First-principles data

HSE06@PBE run on monoclinic Sn3GeSe4 (Pm), ε_biax = +0.5% in the (001) plane finished: calculated minimum direct band gap = 1.430 eV
HSE06@PBE run on rhombohedral Ca3WO6 (R-3), ε_biax = -1% in the (0001) plane finished: calculated minimum direct band gap = 5.263 eV
PBE0 run on orthorhombic TiSiO4 (Cmmm), ε_biax = +1.5% in the (010) plane finished: calculated minimum direct band gap = 3.420 eV
hybrid DFT (HSE06) run on cubic Li2O (Pn-3m) finished: calculated minimum direct band gap = 4.730 eV
PBE+D3(BJ) run on tetragonal NaScTe2 (I4/mcm), P = 1 GPa finished: calculated minimum direct band gap = 0.649 eV
HSE06@PBE run on tetragonal BaSrW2O8 (I-4) finished: calculated minimum direct band gap = 6.291 eV
SCAN run on rhombohedral SrZrN2 (R-3m), ε_biax = -1.6% in the (0001) plane finished: calculated minimum direct band gap = 0.939 eV
GW (G0W0 from PBE) run on tetragonal perovskite BaTiO3, ε_biax = -3.6% in the (001) plane finished: calculated minimum direct band gap = 4.443 eV; vs measured: unstrained BaTiO3 (tetragonal, P4mm): smallest direct gap = 3.05 eV (single crystal, 298 K, from k^2 extrapolation, optical absorption edge)
HSE06@PBE run on monoclinic Si5GeN8 (Pm), uniaxially strained by +3% along [100] finished: calculated minimum direct band gap = 5.537 eV
r2SCAN+D3(BJ) run on Cd4SSeTe2 (P3m1), +1.5% biaxial strain in the (0001) plane finished: calculated minimum direct band gap = 0.657 eV
HSE06+D3(BJ) run on orthorhombic NaBiS2 (Fdd2) finished: calculated minimum direct band gap = 1.829 eV; vs measured: NaBiS2 (alloy, Fm-3m): band gap = 1.4 eV (nanostructure, optical absorption)
hybrid DFT (HSE06) run on cubic SnSi3Ge4 (P-43m) finished: calculated minimum direct band gap = 0.816 eV
HSE06@PBE run on tetragonal KO4Cl (I4_1/a) finished: calculated minimum direct band gap = 7.679 eV; vs measured: KO4Cl (Pnma): band gap = 6.0 eV (approximate value)
HSE06@PBE run on SnBrI, isolated sheet, in the PbBrI lattice finished: calculated minimum direct band gap = 3.311 eV
DFT-PBE run on matlockite-type BaFBr (P4/nmm) finished: calculated minimum direct band gap = 4.809 eV; vs measured: band gap = 8.3 eV (excitation spectrum threshold)
rev-vdW-DF2 run on Sn2Ge2Se3Te (Pm), +1.5% biaxial strain in the (001) plane finished: calculated minimum direct band gap = 0.549 eV